Simulation summary

* monoclinic Ti2Ta2Nb2C3 (C2/m, #12): PBEsol V/N 13.4 A^3/atom
* NaNCO (R3m): PBEsol V/N 14.2 A^3/atom; vs observed: volume 13.93 Å³/atom (diffraction)
* monoclinic Sn3PbO8 (Pm, #6), biaxially strained by +1% in the (001) plane: PBEsol V/N 12.1 A^3/atom
* hexagonal MgCuSe2 (P-6m2, #187): LDA V/N 21.0 A^3/atom